First-principles data

## rock-salt PbTe
LAK results
lattice constant a: 6.712 Å
measured: a = 6.461 Å (single crystal, undoped)

## matlockite-type BiOI
revPBE+D3 results
lattice constant a: 3.999 Å
lattice constant c: 8.955 Å
measured: a = 4.018, c = 9.168 Å (tetragonal)

## smithsonite (ZnCO3) in R-3c
optB88-vdW results
lattice constant a: 4.694 Å
lattice constant c: 15.017 Å
measured: a = 4.64, c = 14.98 Å (G0_1 type)

## LaOs2 in P63/mmc
HSEsol results
lattice constant a: 5.260 Å
lattice constant c: 9.290 Å
measured: a = 5.419, c = 9.083 Å (MgZn2 type (C14))

## 1T-TiSe2 in P-3m1
r²SCAN+rVV10 results
lattice constant a: 3.543 Å
lattice constant c: 6.083 Å
measured: a = 3.528, c = 6.003 Å

## B2 TiFe
HSE06+D3 results
lattice constant a: 3.008 Å
measured: a = 2.978 Å (CsCl type, about 50 at% Fe)

## Pb7Bi4Se13 in C2/m
r²SCAN0 results
lattice constant a: 14.150 Å
lattice constant b: 4.238 Å
lattice constant c: 23.886 Å
cell angle β: 96.79 degrees
measured: a = 13.991, b = 4.262, c = 23.432 Å (300 K, on the paper's own axes)

## HgCdSBr in Cmmm
SCAN results
lattice constant a: 9.496 Å
lattice constant b: 16.767 Å
lattice constant c: 5.497 Å

## orthorhombic I
r²SCAN0 results
lattice constant a: 7.624 Å
lattice constant b: 4.720 Å
lattice constant c: 9.949 Å
measured: a = 7.27, b = 4.79, c = 9.793 Å (diffraction, on the paper's own axes)

## TlInP2Se6 in P-1
rev-vdW-DF2 results
lattice constant a: 6.502 Å
lattice constant b: 7.553 Å
lattice constant c: 12.223 Å
cell angle α: 100.14 degrees
cell angle β: 93.73 degrees
cell angle γ: 114.17 degrees

## rock-salt CsF in Fm-3m
DFT (PBE) results
lattice constant a: 6.118 Å
measured: a = 6.02 Å (293 K)

## tetragonal Mn2Sb in P4/nmm
DFT (LDA) results
lattice constant a: 3.833 Å
lattice constant c: 5.848 Å
measured: a = 4.09, c = 6.57 Å (C38 type)

## KAg2SbS4 in I-42m
r²SCANh results
lattice constant a: 6.862 Å
lattice constant c: 8.630 Å
measured: a = 6.886, c = 8.438 Å (diffraction)

## antiperovskite MgNi3C
r²SCANh results
lattice constant a: 3.770 Å
measured: a = 3.811 Å (cubic antiperovskite)

## α-As2Te3 in C2/m
r²SCAN0 results
lattice constant a: 15.202 Å
lattice constant b: 3.975 Å
lattice constant c: 10.268 Å
cell angle β: 92.62 degrees
measured: a = 14.342, b = 4.016, c = 9.89 Å (300 K, powder X-ray diffraction, on the paper's own axes)

## Bi4Ge3O12 in I-43d
DFT (PBEsol) results
lattice constant a: 10.498 Å
measured: a = 10.52 Å